Within PBEsol, rhombohedral AlGaScInS6 (R3) (remark: doubtful) is found to have a harmonic mean of the directional hole effective masses of 0.968 m0. Within PBEsol, hexagonal WO3 (P6/mmm) is found to have an arithmetic mean of the Voigt and Reuss shear moduli of 117.3 GPa, a Hill-averaged Young's modulus of 290.8 GPa, an elastic stiffness c11 of 390.1 GPa, an elastic stiffness c12 of 91.36 GPa and an elastic stiffness c13 of 32.35 GPa. When LiBr (Fm-3m) is measured, the volume is 20.81 Å³/atom (diffraction). Within WC, wurtzite LiBr (P63mc) is found to have a cell volume per atom of 24.7 Å3/atom. Within PBEsol, tetragonal ordered Ge0.9Si0.1 (I-4m2) (biaxially strained by -2.4% in the (001) plane) is found to have an energy relative to the unstrained structure of 11.62 meV/atom and a direction-averaged in-plane stress σ_ip (positive for tension) of -3.452 GPa. infinite-layer FeSrO2 (P4/mmm) (NSP calculation) was studied in SCAN (remark: doubtful: it includes the strain energy of another functional's geometry), where its total energy with respect to the ferromagnetically initialised solution equals 1463 meV per Fe atom. Within r²SCAN, a 2D slab of GeSb2Se4 (remark: doubtful) is found to have an ionization energy of 5.82 eV. Measurements on unstrained GeCrTe3 (trigonal, R-3) find a = 6.809, c = 20.444 Å (270 K) and a density of 6.091 g/cm³ (293 K, calculated from X-ray cell). Within PBE+D3(BJ), rhombohedral GeCrTe3 (R-3) (biaxially strained by -2% in the (0001) plane) is found to have an a-axis length of 6.684 Å, a unit cell dimension c of 20.15 Å, a crystal density of 6.486 g/cm3, an average nearest-neighbor distance of 2.575 Å, a minimum distance from Te to its nearest neighbors of 2.583 Å and a longest Te bond length in the first coordination shell of 2.727 Å. pyrite-type NiS2 (biaxially strained by +1% in the (001) plane) was studied in PBEsol, where its N(E) within ~0.4 eV of E_F equals 0.700 states/eV per atom, its energy relative to the unstrained structure equals 1.447 meV/atom and its direction-averaged in-plane stress σ_ip (positive for tension) equals 1.736 GPa. B3 BeSe (+4.5% [110]/[001] shear strain) was studied in PBE, where its energy relative to the unstrained structure equals 7.280 meV/atom and its σ_shear equals 2.989 GPa. As measured, BaSe (Fm-3m) at ambient pressure has a highest zone-centre phonon of 100 cm⁻¹ (infrared reflection TO mode). Within PBE, NaCl-type BaSe (pressure: 1 GPa) (remark: without LO-TO splitting) is found to have a highest optical phonon frequency at Γ of 107 cm^-1. hexagonal ReWTe4 (P-6m2) was studied in optB88-vdW, where its cell volume per atom equals 27.6 Å3/atom. Within HSE06@PBE, cubic BaFI (F-43m) is found to have a calculated energy band gap of 6.41 eV. When Ga2O3 (C2/m) is measured, the formation enthalpy is -1089 kJ/mol (298 K, Kubaschewski thermochemical tables). α-Ga2O3 was studied in r2SCAN+D3(BJ) (remark: doubtful: it includes the strain energy of another functional's geometry), where its heat of formation equals -2.11 eV atom⁻¹. trigonal AlGa2P3 (P3m1) (+2% biaxial strain parallel to (0001), zero out-of-plane strain) was studied in PBEsol, where its min. optical phonon freq. at Γ (imag. as negative) equals 75.24 cm^-1. Within PBEsol, GeSi2O6 (C2) (+1% biaxial strain in the (001) plane) (remark: doubtful) is found to have a harmonic mean of the directional hole effective masses of 3.301 m0. zinc-blende ZnS (F-43m) (biaxially strained by +3% in the (001) plane) was studied in PBEsol, where its energy relative to the unstrained structure equals 9.514 meV/atom and its direction-averaged in-plane stress σ_ip (positive for tension) equals 2.590 GPa. Within PBE, tetragonal Ti2ZrPb3O9 (P4mm) is found to have a min. optical phonon freq. at Γ (imag. as negative) of 28.34 cm^-1. O3-NaCoO2 (R-3m) (at 20 GPa) was studied in SCAN, where its cell volume per atom equals 8.4 Å3/atom. tetragonal SnRuSr2O6 (P4/mmm) was studied in vdW-DF-cx, where its net magnetization equals 0.00 Bohr magnetons per atom. monoclinic ordered Sn0.25Ge0.75Se (Cm) was studied in LDA, where its heat of formation equals -0.32 eV atom⁻¹. rhombohedral TiZrHf2O8 (R3m) was studied in r2SCAN+D3(BJ)-ATM, where its harmonic mean of the directional hole effective masses equals 0.745 m0. Within PBEsol, Cu3AgN (Pm-3m) is found to have a cell volume per atom of 11.7 Å3/atom. Within PBE+U, hexagonal FeMn2K3F9 (P63/mmc) is found to have a net magnetization of 0.00 Bohr magnetons per atom. Experimentally, unstrained V3B4 (Immm) has a volume of 8.52 Å³/atom (diffraction). Within MACE-MPA-0 (machine-learned potential), V3B4 (Immm) (-0.8% biaxial strain in the (001) plane) is found to have a cell volume per atom of 8.5 Å3/atom. Measurements on CaCl2 (Pnnm) find a formation enthalpy of -795.8 kJ/mol (hydrophilite, 298.15 K). Within r²SCAN, orthorhombic CaCl2 (Pnnm) (remark: doubtful: it includes the strain energy of another functional's geometry) is found to have a heat of formation of -2.71 eV atom⁻¹. Within HSE06, monoclinic ZrSc2CaO6 (P21/c) is found to have a calculated energy band gap of 4.87 eV. Within PBEsol, hexagonal Hg2K2AsSb (P-6m2) is found to have a cell volume per atom of 31.8 Å3/atom. Within WC, hexagonal WNbSe4 (P-6m2) is found to have a N(E) within ~0.2 eV of E_F of 0.462 states/eV per atom. Within r²SCAN, rhombohedral GaLiF4 (R-3m) is found to have a calculated energy band gap of 4.97 eV. cubic Al5AgS8 (F-43m) was studied in PET-MAD-S 1.6 (machine-learned potential), where its heat of formation equals -1.15 eV atom⁻¹. Within GLLB-SC, trigonal Cd2BaP2 (P-3m1) (biaxially strained by -0.8% in the (0001) plane) is found to have an electron band mass of 0.16 m0. Within GFN1-xTB (tight binding), tetragonal ordered InP0.5As0.5 (P-4m2) (uniaxial strain ∥ [001]: -1%) is found to have a min. optical phonon freq. at Γ (imag. as negative) of 32.09 cm^-1.